First-principles data

| Compound | Space group | Functional | Formation energy [eV per atom] | observed |
|---|---|---|---|---|
| Ba2TiO4 | P21/c | HSE06 hybrid DFT | -3.12 | formation enthalpy -2243 kJ/mol |
| CuNiTe2 | P3m1, #156 | r2SCAN meta-GGA | -0.10 | - |
| wurtzite AlP | P63mc | HSE06 hybrid DFT | -0.73 | AlP (F-43m): formation enthalpy -166.5 kJ/mol, or -0.8628 eV/atom (single crystal, 298 K) |
| ZnBe3Te4 | Pmn21 | r2SCAN meta-GGA | -0.48 | - |
| NiP2 | C2/c | r2SCAN meta-GGA | -0.39 | - |
| K2NiF4-type Ca2GeO4 | I4/mmm | r2SCAN+rVV10 | -2.78 | - |
| Ga2AlN3 | Imm2, #44 | r2SCAN+rVV10 | -1.02 | - |
| Sr3TaF11 | Fmmm, #69 | r2SCAN+rVV10 | -4.01 | - |
| Ca2PbSnSi2O10 | P-1 | r2SCAN meta-GGA | -2.57 | - |
| NaTaN2 | R3, #146 | r2SCAN meta-GGA | -1.05 | - |
| Mn3Fe9Sn8 | R-3m, #166 | r2SCAN meta-GGA | 0.05 | - |
| TaVSiO7 | P2_13, #198 | r2SCAN meta-GGA | -2.88 | - |